DFT results

Crystal, Space group, System, Method, Result, measured
ordered Na0.5Li0.5Cl0.5Br0.5, R3m, at p = 1.5 GPa, HSE06@PBE, calculated E_g^dir 5.769 eV, -
ordered Zn0.5Hg0.5S, P-4m2, under uniaxial strain of +1.5% in the [100] direction, PBEsol, average volume per atom 22 Å³ per atom, -
PdPb2, I4/mcm, "+3% strain along the [001] axis, no transverse cell relaxation", r2SCAN, calculated band gap E_g 0.0 eV, "unstrained PdPb2 (C16, I4/mcm): band gap 0 eV (a metal, no gap)"
Ba2SrHfTi2O9, Cmmm, biaxially strained by +2% in the (001) plane, r2SCAN, mean in-plane stress (negative in compression) 6.655 GPa, -
Ba3Y2O6, I4/mmm, -, HSEsol, calculated E_g^dir 3.994 eV, -
r-BN, R3m, -, r²SCAN+rVV10, average volume per atom 9 Å³ per atom, BN (F-43m): volume 5.91 Å³/atom (diffraction)
SnSi5C6, P3m1, biaxially strained by -1.6% in the (0001) plane, PBE+D3, reciprocal of the direction-averaged inverse hole effective mass 0.614 m_e; strain energy 9.646 meV atom⁻¹; mean in-plane stress (negative in compression) -8.854 GPa, -
Au7Cu3, C2, "+3% (100) biaxial strain, out-of-plane dimension fixed", SevenNet-l3i5 (machine-learned potential), strain energy 23.15 meV atom⁻¹; mean in-plane stress (negative in compression) 6.875 GPa, -